- Nb₃N₂ [R3̄m], +1% biaxial strain parallel to (0001): GGA-PBE atomic volume 12.7 A^3/atom
- HfSn₂S₃Se₃ [P3m1]: rev-vdW-DF2 calculated minimum vertical band gap 0.870 eV
- ordered InP₀.₂₅As₀.₅Sb₀.₂₅ [R3m], +3% equibiaxial strain in (0001), other strain components zero: r²SCAN+D4 calculated Eg 0.00 eV
- B1 silver(I) fluoride, uniaxial strain ∥ [001]: +2.4%: LDA mass per unit volume 7.648 g/cm^3, mean NN distance 2.370 Å, d_min(F–first shell) 2.370 Å, distance from F to its farthest first-shell neighbor 2.451 Å, average lateral strain -0.989 % [experiment: unstrained AgF (Fm-3m): density = 7.076 g/cm³ (293 K)]
- LiTi₂O₄ spinel, +0.75% biaxial strain parallel to (001): GFN1-xTB (tight binding) D(E) averaged from about 0.4 eV below to about 0.4 eV above EF 0.504 states/eV per atom, strain energy Es 0.482 meV atom⁻¹, mean in-plane stress σ∥ (positive = tensile) 1.168 GPa
- spinel zirconium(IV) nitride: GGA-PBE calculated Eg 0.61 eV [experiment: Zr3N4 (phase not stated): band gap = 2.2 eV (approximate value)]
- Ni [Fm-3m]: LDA C12 207.0 GPa, C44 154.4 GPa, largest local magnetic moment (spin contribution) 0.559 Bohr magnetons, Poisson's ratio (Hill) 0.308, speed of sound (longitudinal, polycrystalline) 6.422 km/s, shear sound speed (polycrystalline) 3.381 km/s [experiment: C12 = 151 GPa, C44 = 124.7 GPa (cubic, single crystal, 298 K), ordered moment = 0.6 μB (fcc, for Ni, 0 K, neutron diffraction), Poisson's ratio = 0.304 (A1 (fcc)), longitudinal speed of sound = 5.6 km/s (isotropic), transverse speed of sound = 3 km/s (polycrystal, 295 K)]
- IrNiCu₄Ga₄ [P4mm], -2.25% axial strain along [001] at fixed cross-section: GGA-PBE D(E) averaged from about 0.2 eV below to about 0.2 eV above EF 0.431 states/eV per atom